Q: What does PET-MAD-S 1.6 (machine-learned potential) give for Nb$_2$PtGa$_3$ (P6$_3$/mmc)?
A: The volume is 16 Å³ per atom.

Task: estimate the PET-OMat-S (machine-learned potential) result for Hf$_2$MnAu$_9$ (P4/mmm).
Answer: volume 18 Å³ per atom

Q: What does PBEsol give for Ti$_4$Fe$_3$Pd (P4/mmm)?
A: The volume is 13 Å³ per atom.

Q: What does HSE06 give for Sc$_3$RhGaAl$_2$Ge$_2$ (Amm2)?
A: The volume is 17 Å³ per atom.

Q: What does SevenNet-0 (machine-learned potential) give for NiAgCuAl$_4$ (Pm)?
A: The volume is 15 Å³ per atom.

Task: estimate the PET-OMat-S (machine-learned potential) result for Hf$_2$Co$_2$In (P4/mbm).
Answer: volume 17 Å³ per atom

Q: What does PBEsol give for TaNi$_6$Ga (P4/mmm)?
A: The volume is 11 Å³ per atom.

Q: What does r²SCAN give for Y2FeAl2Ga4 (I4/mmm)?
A: The volume is 18 Å³ per atom.

Q: What does HSE06+D3 give for Li2PdI6 (P-31m, No. 162)?
A: The volume is 34 Å³ per atom.

Q: What does rev-vdW-DF2 give for As$_2$S$_2$O (C2) (remark: doubtful)?
A: The volume is 23 Å³ per atom.

Q: What does PBEsol give for Mg$_4$Te$_3$S (Amm2)?
A: The volume is 32 Å³ per atom.

Q: What does HSE06 give for TaV$_2$Rh$_3$Ni$_6$ (C2/m)?
A: The volume is 12 Å³ per atom.

Q: What does MACE-MPA-0 (machine-learned potential) give for α-PbO$_2$ (Pbcn)?
A: The volume is 14 Å³ per atom.
Measurements on it find a volume of 13.49 Å³/atom (diffraction).

Task: estimate the PBEsol result for Sr$_4$Po$_3$S (Pm-3m).
Answer: volume 36 Å³ per atom

Q: What does r²SCAN give for Ga$_8$AsP$_3$Sb$_4$ (C2/m)?
A: The volume is 20 Å³ per atom.

Q: What does r²SCAN give for Ca2CoWO6 (Fm-3m, No. 225)?
A: The volume is 12 Å³ per atom.
When Ca2CoWO6 (P21/c) is measured, the volume is 11.67 Å³/atom (diffraction).

Q: What does MACE-MPA-0 (machine-learned potential) give for LaNdAl2O2Se4 (Cm)?
A: The volume is 19 Å³ per atom.

Task: estimate the r²SCAN result for BiInO$_3$ (Pnma).
Answer: volume 14 Å³ per atom
Experimentally, it has a volume of 13.99 Å³/atom (diffraction).

Q: What does r²SCAN give for Au2Ag12In5 (C2/m)?
A: The volume is 19 Å³ per atom.

Task: estimate the BEEF-vdW result for Ni$_3$Co (P6$_3$/mmc).
Answer: volume 11 Å³ per atom

Q: What does PBEsol give for Ti$_3$SnO$_8$ (Immm)?
A: The volume is 11 Å³ per atom.

Q: What does PET-MAD-S 1.6 (machine-learned potential) give for Ra$_2$Na$_3$AgSi$_2$S$_8$ (P2)?
A: The volume is 25 Å³ per atom.

Task: estimate the PBEsol result for Ac$_4$Cu$_2$Ag$_2$O$_4$SeS$_3$ (Fmm2).
Answer: volume 19 Å³ per atom

Task: estimate the rev-vdW-DF2 result for TaW$_2$S$_4$Te$_2$ (Cm).
Answer: volume 21 Å³ per atom